Ga₅P₂As₃ (space group R3m, No. 160), ε = +2.25% along [112̄0], all other strain components zero by PBE+D3(BJ) => m_e* 0.05 m0
In₂SeS (space group P6̄m2, No. 187) by revPBE+D3(BJ) => harmonic mean of the directional hole effective masses 0.181 m0
HfTi₇N₈ (hafnium titanium nitride) (space group P2/m, No. 10) by GGA-PBEsol => shortest Ti–neighbor distance in the first coordination shell 2.084 angstrom, maximum first-shell Ti–neighbour separation r_max 2.161 angstrom
BiSbSeTe2 (space group R3m), -2.4% uniaxial strain along [0001] by PBE+D3(BJ) => unit-cell parameter a 4.273 angstrom, cell length c 28.68 angstrom, theoretical density 7.303 g/cm3, average nearest-neighbor distance 3.017 angstrom, shortest Bi–neighbor distance in the first coordination shell 3.045 angstrom, maximum first-shell Bi–neighbour separation r_max 3.059 angstrom
PrMn₃FeB (praseodymium manganese iron boride) (space group P6/mmm, No. 191) by GGA-PBE => formation enthalpy 0.01 eV/atom
Si₃Ge₃N₈ (space group R3, No. 146), uniaxial strain ε = +4.5% along [0001] by MACE-MPA-0 (machine-learned potential) => strain energy E_s 23.38 meV/atom, axial stress under uniaxial loading (tensile positive) 15.04 GPa
Al₂SbAs (space group P4̄m2, No. 115) by HSE06@PBE => theoretical smallest direct gap 1.268 eV
In₂Al₂P₃As (space group R3m, No. 160), same cell size and shape as In₂Ga₂P₃As by HSE => theoretical smallest direct gap 1.675 eV
LuBiGa2O6 (space group P-3m1) by GGA-PBE (remark: doubtful: it includes the strain energy of another functional's geometry) => formation enthalpy -2.14 eV/atom
SnGeS2, sheet by RPBE (remark: doubtful: it relaxed to a cell whose proportions differ from the given one's by over 8%) => theoretical E_g 1.61 eV
PtSTe (space group P6̄m2, No. 187) by PBE+rVV10L => DOS at E_F 0.584 states/eV per atom
Gd₂Al₃Ge₄ (gadolinium aluminum germanide) (space group Cmce, No. 64) by PBE+U => unit-cell parameter a 6.120 angstrom, unit cell dimension b 14.81 angstrom, cell length c 7.903 angstrom [expt.: a = 5.958, b = 14.864, c = 7.762 Å (polycrystal, X-ray powder diffraction, on the paper's own axes)]
In₂GaP₂As (space group Imm2, No. 44) by GGA-PBEsol => polycrystalline transverse sound velocity 2.681 km s⁻¹, θ_D^el 306.5 K
CaGaAl₂As (calcium gallium aluminum arsenide) (space group P3m1, No. 156), uniaxial strain ε = -1% along [0001] by PET-OMAD-S (machine-learned potential) => strain energy E_s 0.408 meV/atom, axial stress under uniaxial loading (tensile positive) -0.605 GPa
SrPd₂P₂ (strontium palladium phosphide) (space group I4/mmm, No. 139) by GGA-PBEsol => volume 17.2 Å3/atom [expt.: volume = 17.48 Å³/atom (diffraction)]
rock-salt titanium(III) nitride by GGA-PBEsol => volume 9.3 Å3/atom [expt.: volume = 9.49 Å³/atom (diffraction)]
GeSi₂O₆ (space group C2, No. 5), +2% isotropic strain within the (001) plane by PET-OMat-S (machine-learned potential) => strain energy E_s 2.897 meV/atom, average in-plane stress (σ_xx + σ_yy)/2 (tensile > 0) 1.611 GPa
AuGaS₂ (gold gallium sulfide) (space group P3m1, No. 156) by PBE+D3(BJ) (remark: doubtful) => mean density of states in a window of roughly ±0.2 eV centred on E_F 0.113 states/eV per atom
ZrSi5N8 (space group I-4), -1.6% uniaxial strain along [100] by GFN1-xTB (tight binding) => volume 11.0 Å3/atom
vacancy-ordered double perovskite caesium hafnium chloride by GGA-PBE => volume 34.7 Å3/atom
NbWSe₄ (niobium tungsten selenide) (space group P6̄m2, No. 187) by rev-vdW-DF2 => formation enthalpy -0.70 eV/atom
rock-salt AgCl (space group Fm-3m) by PBEsol+D3 => volume 19.8 Å3/atom [expt.: volume = 21.33 Å³/atom (diffraction)]
BaSrCoNiO₅ (space group Pmmm, No. 47), 2 GPa by GGA-PBE => unit-cell parameter a 3.753 angstrom, unit cell dimension b 5.541 angstrom, cell length c 5.562 angstrom, theoretical density 6.067 g/cm3, average nearest-neighbor distance 2.056 angstrom, shortest Ba–neighbor distance in the first coordination shell 2.753 angstrom
Pt₂Pd₂GeSi₃ (space group Pm, No. 6), ε = -3.6% along [100], all other strain components zero by SCAN => mean density of states in a window of roughly ±0.2 eV centred on E_F 0.252 states/eV per atom
La₂CrNiO₆ (lanthanum chromium nickel oxide) (space group Fm3̄m, No. 225) by r²SCAN => mean density of states in a window of roughly ±0.2 eV centred on E_F 0.644 states/eV per atom, spin polarization around the Fermi energy 100 %, maximum site-projected spin moment 2.402 Bohr magnetons
Hf-Zr compound HfZr (space group P6̄m2, No. 187) by r²SCAN => mean density of states in a window of roughly ±0.2 eV centred on E_F 0.751 states/eV per atom, average band velocity magnitude at E_F 3.738 10⁵ m/s
Ni₇Si₄ (nickel silicide) (space group P6̄m2, No. 187), +3% isotropic strain within the (0001) plane by revPBE => mean density of states in a window of roughly ±0.4 eV centred on E_F 0.521 states/eV per atom
Cr2PI (space group Pmn21), +1% uniaxial strain along [001] by GGA-PBE => unit-cell parameter a 3.759 angstrom, unit cell dimension b 6.671 angstrom, cell length c 6.379 angstrom, theoretical density 5.436 g/cm3, average nearest-neighbor distance 2.562 angstrom, shortest Cr–neighbor distance in the first coordination shell 2.407 angstrom
Cs-Mg-Sn compound Cs₂Mg₅Sn₃ (space group I4/mmm, No. 139) by GGA-PBEsol => formation enthalpy -0.26 eV/atom
SnCd₃Se₂Te₂ (space group P4mm, No. 99) by rev-vdW-DF2 (remark: doubtful) => volume 26.4 Å3/atom
ThGeTe (space group I4/mmm, No. 139) by PET-MAD-S 1.6 (machine-learned potential) => volume 27.3 Å3/atom
iron monoxide (space group Fm3̄m, No. 225), initial symmetry I4/mmm by GGA-PBE => theoretical density 5.963 g/cm3, average nearest-neighbor distance 2.155 angstrom, unit-cell parameter a 4.309 angstrom, shortest Fe nearest-neighbor distance 2.155 angstrom [expt.: density = 5700 kg/m³ (cubic, 298 K), a = 4.307 Å (wüstite, actual composition about Fe0.95O)]